r²SCAN predicts that Ni$_2$Ti$_4$P$_3$ [Amm2, #38] has a formation energy of -1.1 eV per atom.
r²SCAN predicts that Rh$_2$K$_3$O$_6$ [R$\bar{3}$, #148] has a formation energy of -1.3 eV per atom.
r²SCAN gives Mn$_4$NbZr [C2/m, #12] a formation energy of -0.1 eV per atom.
In experiments on Co2S3 (phase not stated), the formation enthalpy is -51 kcal/mol (298 K). r²SCAN gives cobalt sesquisulfide [P2$_1$/m, #11] a formation energy of -0.5 eV per atom.
r²SCAN predicts that DyPt3B [P4mm] has a formation energy of -1.0 eV per atom.
r²SCAN predicts that Sn$_3$Sc$_4$Y$_2$O$_2$ [I4/mmm, #139] has a formation energy of -1.7 eV per atom.
r2SCAN+rVV10 predicts that SnInCdBr$_5$ [C2/c, #15] has a formation energy of -0.8 eV per atom.
r²SCAN gives TiCs$_2$Po$_3$O$_{12}$ [R$\bar{3}$m, #166] a formation energy of -1.4 eV per atom.
r2SCAN+U predicts that CuAgO$_2$ [P2/m, #10] has a formation energy of -0.5 eV per atom.
r2SCAN+rVV10 gives Sr$_2$OTe [Cmcm, #63] a formation energy of -2.4 eV per atom.
r²SCAN predicts that Sr3Pt2P3 [Cmcm] has a formation energy of -1.2 eV per atom.
Measurements on Pb3Zr5 (P63/mcm) find a formation enthalpy of -404.8 kJ/mol, or -0.5244 eV/atom (high-temperature direct synthesis calorimetry). r²SCAN predicts that Pb$_3$Zr$_5$ [P6$_3$/mcm, #193] has a formation energy of -0.4 eV per atom.
r²SCAN gives Nd(SH)2Cl [P21/m] a formation energy of -1.4 eV per atom.
r²SCAN gives Cs$_3$AcP$_2$O$_8$ [P2$_1$/m, #11] a formation energy of -2.8 eV per atom.
r²SCAN gives In$_8$PdSc$_2$ [P4/mmm, #123] a formation energy of -0.4 eV per atom.
r²SCAN predicts that Fr2LiPd3F12 [R-3m] has a formation energy of -2.1 eV per atom.
r²SCAN predicts that Cu$_4$Li$_3$F$_{12}$ [Im$\bar{3}$, #204] has a formation energy of -2.2 eV per atom.
r2SCAN+rVV10 gives CuNa$_2$KBr$_4$ [Cmcm, #63] a formation energy of -1.5 eV per atom.
r2SCAN+rVV10 predicts that C14H17BF2N4 [P-1] has a formation energy of -0.3 eV per atom.
r2SCAN+rVV10 gives Bi$_2$Y$_4$Sb [I$\bar{4}$2d, #122] a formation energy of -1.0 eV per atom.
r2SCAN+rVV10 gives Sc$_4$CaTe$_6$ [Cmcm, #63] a formation energy of -1.5 eV per atom.
r²SCAN gives Ag$_3$YCa [Cmcm, #63] a formation energy of -0.2 eV per atom.
r²SCAN predicts that Al$_4$Co$_4$La$_3$ [I$\bar{4}$3m, #217] has a formation energy of -0.3 eV per atom.
r²SCAN predicts that Mg$_2$Y$_2$Ge$_3$ [C2/m, #12] has a formation energy of -0.7 eV per atom.
Experiment gives CoSi (FeSi type, P213) a formation enthalpy of -24 kcal/mol. r²SCAN predicts that cobalt monosilicide [Pnma, #62] has a formation energy of -0.4 eV per atom.
r²SCAN gives HfZnGa [Imma] a formation energy of -0.4 eV per atom.
r²SCAN predicts that MgCuNaF$_6$ [P312, #149] has a formation energy of -2.7 eV per atom.
r²SCAN gives ScPdF$_6$ [P$\bar{1}$, #2] a formation energy of -2.8 eV per atom.
r²SCAN gives Al$_{15}$AuCu$_4$La$_5$ [I4mm, #107] a formation energy of -0.6 eV per atom.
r²SCAN predicts that La3Pt3In8 [C2/m] has a formation energy of -0.8 eV per atom.
r²SCAN predicts that langbeinite (sulfate of potash magnesia) has a formation energy of -2.1 eV per atom.
r²SCAN predicts that In$_5$Co$_2$Y [Immm, #71] has a formation energy of -0.1 eV per atom.